Calculated properties

formula; space group; system; method; remark; highest phonon wavenumber at q = 0 (without LO–TO splitting) [cm⁻¹]; experiment
W₄AuSnC₂; P6̄m2; -; PET-OMAD-S (machine-learned potential); without LO-TO splitting; 680; -
CaZr₂TeO₈; Cmmm; -; SevenNet-l3i5+D3(BJ) (machine-learned potential); without LO-TO splitting; 778; -
HfZrSe₃Te; P3m1; -1% (0001) biaxial strain; r²SCAN+rVV10; without LO-TO splitting; 261; -
NbCoRuSi₂; I4̄m2; -; r²SCAN; without LO-TO splitting; 547; -
K₂AgI₂Br; Immm; lattice parameters set to K₂NaI₂Br values; PBEsol; without LO-TO splitting; 125; -
ordered CdS₀.₄Se₀.₆; R3m; +1% (0001) biaxial strain; HSE06; without LO-TO splitting; 287; -
KAuSe₂; P4/mbm; -3% biaxial strain parallel to (100), zero out-of-plane strain; r²SCAN; without LO-TO splitting; 234; unstrained KAuSe2 (P4/mbm): highest zone-centre phonon = 231 cm⁻¹ (far-infrared absorption)
Fr₂MoOBr₅; I4mm; -; HISS; without LO-TO splitting; 1059; -